Computed values

hybrid DFT (HSE06) predicts that C14H18Br2I2N2 in P-1 has a calculated minimum direct energy gap of 3.568 eV.
M05 gives PbZn4S4Te in Imm2 a calculated minimum direct energy gap of 2.113 eV.
hybrid DFT (HSE06) predicts that vacancy-ordered double perovskite Rb2PtCl6 (+1% biaxial strain in the (001) plane, other dimensions held) has a calculated minimum direct energy gap of 3.303 eV.
EV93 predicts that Rb2Cu2STe in Amm2 (+1.5% uniaxial strain along [010]) has a calculated minimum direct energy gap of 1.741 eV.
DFT (PBEsol) predicts that ordered Ba0.5Sr0.5O2 in C2/m has a calculated minimum direct energy gap of 2.743 eV.
DD-PBE0 predicts that CaWO4 in I41/a has a calculated minimum direct energy gap of 6.426 eV.
hybrid DFT (HSE06) gives H2CdF4 in C2/m (at 5 GPa) a calculated minimum direct energy gap of 7.171 eV and a reciprocal of the direction-averaged inverse hole effective mass of 2.490 m_0.
HSE06+D3 gives C3H5NTe2 in P-1 (at 2 GPa) a calculated minimum direct energy gap of 2.676 eV.
DFT (PBEsol) predicts that Sr9Te2SeC9 in P-62m has a calculated minimum direct energy gap of 1.370 eV.
AM05 predicts that delafossite CuAlO2 in R-3m (+1% uniaxial strain along [1-100]) has a calculated minimum direct energy gap of 2.631 eV.
rev-vdW-DF2 predicts that CdGeCl4 in C2/m (on the lattice of CdGeBr4) has a calculated minimum direct energy gap of 3.356 eV.
r2SCAN0 gives Ba2YInAg2S2Se4 in C2/m (+0.75% uniaxial strain along [100]) a calculated minimum direct energy gap of 2.320 eV.
hybrid DFT (HSE06) predicts that In4Al3P4As3 in R3m (at 1.5 GPa) has a calculated minimum direct energy gap of 1.687 eV.
WC predicts that RbBiS2 in R3m has a calculated minimum direct energy gap of 1.568 eV.
hybrid DFT (HSE06) gives CdZn3SnO6 in R3m a calculated minimum direct energy gap of 1.309 eV.
DFT (PBEsol) predicts that ordered Hf0.5Ti0.5O2 in P-421m (+1% biaxial strain in the (001) plane) has a calculated minimum direct energy gap of 2.451 eV.
HSE06+D3 predicts that C10H10O2S2 in C2/c (-0.75% biaxial strain in the (010) plane) has a calculated minimum direct energy gap of 4.777 eV, an energy relative to the unstrained structure of 0.219 meV/atom and a half-trace of the in-plane stress tensor (compression negative) of -0.227 GPa.
DFT (r2SCAN) predicts that CdSn3Se2Te2 in R3m (on the lattice of CdPb3Se2Te2) has a calculated minimum direct energy gap of 0.573 eV.
HSE06+D3 predicts that C2H6IBi in Pbca has a calculated minimum direct energy gap of 3.584 eV.
hybrid DFT (HSE06) gives In4GaB2As7 in Imm2 a calculated minimum direct energy gap of 0.510 eV.
GFN1-xTB (tight binding) gives karrooite (MgTi2O5) (+1.6% biaxial strain in the (010) plane, other dimensions held) a calculated minimum direct energy gap of 1.821 eV. In experiments on unstrained MgTi2O5 (Cmcm), the band gap is 3.6 eV (298 K).
DFT (LDA) predicts that ordered GaSe0.75S0.25 in P63mc has a calculated minimum direct energy gap of 0.876 eV.
hybrid DFT (HSE06) predicts that K2GeBr3Cl2I in Cm has a calculated minimum direct energy gap of 1.863 eV.
DD-RSH-CAM predicts that CaPbHgO2Cl2 in Cm has a calculated minimum direct energy gap of 4.905 eV.
hybrid DFT (HSE06) gives ordered GaTe0.5Se0.5 in Ima2 (-1.5% biaxial strain in the (001) plane) a calculated minimum direct energy gap of 0.511 eV, an energy relative to the unstrained structure of 2.372 meV/atom and a half-trace of the in-plane stress tensor (compression negative) of -0.886 GPa. Measurements on GaTe0.5Se0.5 (alloy, monoclinic, C2/m) find a band gap of 1.8 eV (nanostructure, photoluminescence).
TASK predicts that scheelite-type BaWO4 (+2% biaxial strain in the (100) plane, other dimensions held) has a calculated minimum direct energy gap of 5.917 eV.
hybrid DFT (HSE06) predicts that Ca2TiSnPN3 in Pm (on the lattice of Ca2ZrSnPN3) has a calculated minimum direct energy gap of 0.633 eV.
HSE06+D3(BJ) predicts that Nb2Se5 in Pmmn has a calculated minimum direct energy gap of 1.083 eV and a reciprocal of the direction-averaged inverse hole effective mass of 0.743 m_0.
hybrid DFT (HSE06) predicts that Pb2SnTiO6 in Fm-3m (+1.5% biaxial strain in the (001) plane) has a calculated minimum direct energy gap of 3.494 eV.
rev-vdW-DF2 gives ZrPt3S8 in P-3m1 (remark: doubtful: the gap is so narrow that the bands may be crossed or inverted) a calculated minimum direct energy gap of 0.838 eV.
DFT (PBEsol) predicts that AgCuS in Cmcm (remark: doubtful: the gap is so narrow that the bands may be crossed or inverted) has a calculated minimum direct energy gap of 0.326 eV. Measurements on AgCuS (room-temperature orthorhombic (beta), Cmc21) find a band gap of 0.9 eV (optical diffuse reflectance).
WC gives ordered GeTe0.5S1.5 in C2 (-1% uniaxial strain along [010]) a calculated minimum direct energy gap of 1.700 eV.